C15 HfV2 (Fd-3m)
functional: rev-vdW-DF2
aggregate shear modulus: 3.03 GPa
isotropic Young's modulus: 9.03 GPa
effective isotropic Poisson ratio: 0.490
elastic constant C11: 158 GPa
elastic constant C12: 149 GPa
elastic constant C13: 149 GPa
lab value: Poisson's ratio 0.37 (300 K, ultrasonic), C11 128 GPa (Laves C15, 200 K), C12 102 GPa (Laves C15, 200 K)